First-principles data

r2SCAN+rVV10 predicts that Cu2P [Fm-3m, No. 225] has a volume per atom of 13.3 Å³/atom.
r2SCAN+rVV10 gives VTiTe2 [P63/mmc, No. 194] a volume per atom of 22.4 Å³/atom.
r2SCAN+U predicts that FeF4 [Fdd2, No. 43] has a volume per atom of 12.0 Å³/atom.
r2SCAN+rVV10 predicts that IrScBiO6 [Pnc2, No. 30] has a volume per atom of 12.3 Å³/atom.
r2SCAN meta-GGA gives ReZrB4 [Cmmm, No. 65] a volume per atom of 9.7 Å³/atom.
r2SCAN+rVV10 predicts that Bi2Sn3 [I4/mmm, No. 139] has a volume per atom of 28.5 Å³/atom.
r2SCAN meta-GGA gives CoIr7 [Fm-3m] a volume per atom of 13.9 Å³/atom.
r2SCAN meta-GGA gives Ga3Ni6VTa2 [Cmcm, No. 63] a volume per atom of 13.1 Å³/atom.
In experiments on Sn2V (Fddd), the volume is 20.24 Å³/atom (diffraction). r2SCAN meta-GGA predicts that Sn2V [Fddd, No. 70] has a volume per atom of 20.7 Å³/atom.
r2SCAN meta-GGA gives ZnAu6Mn [P4/mbm, No. 127] a volume per atom of 16.8 Å³/atom.
r2SCAN meta-GGA predicts that Mn2HfC2 [P-421m, No. 113] has a volume per atom of 11.4 Å³/atom.
r2SCAN meta-GGA gives GaCoCr2 [Pmma, No. 51] a volume per atom of 12.3 Å³/atom.
r2SCAN meta-GGA gives MoGa2Si [I-4] a volume per atom of 17.3 Å³/atom.
r2SCAN meta-GGA gives Al2RhFe [Fm-3m, No. 225] (no spin) a volume per atom of 12.4 Å³/atom.
r2SCAN meta-GGA predicts that HfMgRb2O4 [Pnnm, No. 58] has a volume per atom of 14.6 Å³/atom.
r2SCAN meta-GGA gives Ti6IrCu [F4132] a volume per atom of 15.6 Å³/atom.
When MgK2H4 (I4/mmm) is measured, the volume is 15.82 Å³/atom (diffraction). r2SCAN meta-GGA predicts that MgK2H4 [I4/mmm, No. 139] has a volume per atom of 15.5 Å³/atom.
r2SCAN meta-GGA gives Ag4Cu5O10 [P-1] a volume per atom of 12.2 Å³/atom.
r2SCAN meta-GGA gives Sr2Zn2S4O12 [P-1, No. 2] (no spin) a volume per atom of 14.3 Å³/atom.
r2SCAN meta-GGA gives Co2Be [I4/mmm] a volume per atom of 9.4 Å³/atom.
DFT (PBEsol) gives Li2CoN [Immm] a volume per atom of 10.9 Å³/atom.
When NiSe2 (Pa-3) is measured, the volume is 17.67 Å³/atom (diffraction). r2SCAN+rVV10 gives NiSe2 [P-3m1, No. 164] a volume per atom of 18.1 Å³/atom.
r2SCAN+U gives MnSO5H [C2/c, No. 15] a volume per atom of 11.0 Å³/atom.
r2SCAN+rVV10 predicts that NbTaGe2As6 [C2/m, No. 12] has a volume per atom of 20.3 Å³/atom.
r2SCAN+rVV10 gives TaSnAlO6 [P2, No. 3] a volume per atom of 10.6 Å³/atom.
r2SCAN meta-GGA predicts that Fe3Nb3H [Fd-3m, No. 227] has a volume per atom of 13.1 Å³/atom.
r2SCAN meta-GGA gives CdK2Rb4P2Te [R-3m, No. 166] a volume per atom of 42.5 Å³/atom.
r2SCAN+U+rVV10 predicts that CoSbO3 [P21] has a volume per atom of 11.8 Å³/atom.
r2SCAN meta-GGA gives Cu2SiO3 [P21] a volume per atom of 14.1 Å³/atom.
r2SCAN meta-GGA predicts that CrFeGe [Pbcm] has a volume per atom of 13.7 Å³/atom.
r2SCAN meta-GGA predicts that Au3LaC3 [P-1, No. 2] has a volume per atom of 16.8 Å³/atom.
r2SCAN meta-GGA predicts that V3Fe5Zn2 [P4/nmm] has a volume per atom of 12.8 Å³/atom.